{"compound": "TaPd4", "space_group": "I4/m, No. 87", "method": "MACE-MPA-0 (machine-learned potential)", "remark": "without LO-TO splitting", "highest zone-center phonon [cm-1]": 189}
{"compound": "magnesium telluride", "space_group": "P-3m1, No. 164", "experimental value": "MgTe (P63mc): volume 33.00 Å³/atom (diffraction)", "method": "rev-vdW-DF2", "volume [Å³/atom]": 33.3}
{"compound": "SrTl2P2", "space_group": "P63/mmc", "method": "r²SCAN", "formation energy [eV/atom]": -0.47}
{"compound": "ordered GaTe0.5Se0.5", "space_group": "P63mc, No. 186", "method": "PET-MAD-S 1.6+D3(BJ) (machine-learned potential)", "shear modulus (Hill average) [GPa]": 18.14, "Young's modulus (Hill average) [GPa]": 45.10, "elastic constant C11 [GPa]": 84.56, "elastic constant C12 [GPa]": 21.58, "elastic constant C13 [GPa]": 10.04, "elastic constant C33 [GPa]": 36.41}
{"compound": "LiCoC4O4", "space_group": "P-43m, No. 215", "system": "2 GPa", "method": "DD-RSH-CAM", "calculated band gap [eV]": 7.48}
{"compound": "In5N3Sb2", "space_group": "R3m, No. 160", "method": "r²SCAN", "density [g/cm³]": 6.685, "mean distance to the nearest neighbour [Å]": 2.412, "lattice constant a [Å]": 3.450, "lattice constant c [Å]": 62.14, "mean distance from the Sb site to its 4 nearest neighbours [Å]": 3.307}
{"compound": "TiMo3Se7Te", "space_group": "P3m1, No. 156", "method": "HSE06+D3(BJ)", "calculated band gap [eV]": 0.00}
{"compound": "LaHg2Tl", "space_group": "Fm-3m, No. 225", "method": "GGA-PBEsol", "mean Fermi velocity [10⁵ m/s]": 5.860, "shear modulus (Hill average) [GPa]": 14.46, "Young's modulus (Hill average) [GPa]": 40.18, "elastic constant C11 [GPa]": 69.12, "elastic constant C12 [GPa]": 56.57, "elastic constant C44 [GPa]": 25.01}
{"compound": "CoNi2In4", "space_group": "R-3m, No. 166", "method": "MACE-MPA-0 (machine-learned potential)", "volume [Å³/atom]": 19.1}
{"compound": "ordered InAs0.25Sb0.75", "space_group": "Pc, No. 7", "method": "r²SCAN", "volume [Å³/atom]": 33.5}
{"compound": "RbCoCrF6", "space_group": "P312, No. 149", "method": "GGA-PBEsol", "shear modulus (Hill average) [GPa]": 12.16, "Young's modulus (Hill average) [GPa]": 33.03, "elastic constant C11 [GPa]": 71.51, "elastic constant C12 [GPa]": 38.65, "elastic constant C13 [GPa]": 24.83, "elastic constant C33 [GPa]": 44.76}
{"compound": "InGaAlTe3", "space_group": "Cm, No. 8", "method": "rev-vdW-DF2", "volume [Å³/atom]": 32.5}
{"compound": "Fe5Co2Ni", "space_group": "I4/mmm", "system": "-2% biaxial strain in the (001) plane", "method": "GGA-PBEsol", "density of states within about 0.2 eV of the Fermi level [states/eV per atom]": 0.887, "spin polarisation near the Fermi level [%]": -63.49, "largest spin moment on one atom [μB]": 2.627, "energy relative to the unstrained cell [meV/atom]": 5.726, "mean in-plane stress, positive in tension [GPa]": -3.764}
{"compound": "PtCuPTe2", "space_group": "Cmc21", "system": "-1% biaxial strain in the (100) plane", "method": "GGA-PBEsol", "volume [Å³/atom]": 20.9}
{"compound": "Fe2Co", "space_group": "P-3m1, No. 164", "system": "+2.4% biaxial strain in (0001), no Poisson relaxation", "method": "GGA-PBEsol", "orbital moment of the most magnetic element [μB]": 0.058, "energy relative to the unstrained cell [meV/atom]": 18.50, "mean in-plane stress, positive in tension [GPa]": 11.02}
{"compound": "MoIr3", "space_group": "I4/mmm, No. 139", "method": "r²SCAN", "calculated band gap [eV]": 0.00}
{"compound": "CoFe", "space_group": "Pmma, No. 51", "experimental value": "CoFe (Pm-3m): saturation moment per atom 2.5 μB (0 K)", "method": "HSE", "remark": "not the ground state", "magnetic moment [μB/atom]": 2.31}
{"compound": "Mo4Au3O12", "space_group": "Im-3, No. 204", "system": "-1% equibiaxial strain in (001)", "method": "PET-OMat-S (machine-learned potential)", "volume [Å³/atom]": 12.4}
{"compound": "TaGe2", "space_group": "P6222", "method": "PET-OMat-S (machine-learned potential)", "elastic constant C44 [GPa]": 89.55, "Poisson's ratio (Hill average)": 0.251, "longitudinal speed of sound in a polycrystal [km/s]": 4.983, "transverse speed of sound in a polycrystal [km/s]": 2.874, "elastic Debye temperature [K]": 373.5}
{"compound": "L12 TiPd3", "experimental value": "TiPd3 (P63/mmc): formation enthalpy -260 kJ/mol (powder, direct synthesis calorimetry)", "method": "BLYP", "formation energy [eV/atom]": -0.62}
{"compound": "Ba2SrZr2PbO9", "space_group": "P-3m1, No. 164", "method": "r²SCAN", "remark": "doubtful", "hole mass (harmonic mean over directions) [m_e]": 1.267}
{"compound": "CdGaAsSe", "space_group": "R3m, No. 160", "system": "fixed CdGaSbSe cell", "method": "GGA-PBEsol", "elastic constant C44 [GPa]": 22.37, "Poisson's ratio (Hill average)": 0.200, "longitudinal speed of sound in a polycrystal [km/s]": 3.634, "transverse speed of sound in a polycrystal [km/s]": 2.226, "elastic Debye temperature [K]": 239.9}
{"compound": "MgCoCl3I", "space_group": "P1", "method": "GGA-PBEsol", "formation energy [eV/atom]": -1.03}
{"compound": "C10H2Cl2O2S2", "space_group": "P21/c, No. 14", "system": "6 GPa", "method": "optB86b-vdW", "calculated smallest direct gap [eV]": 0.251}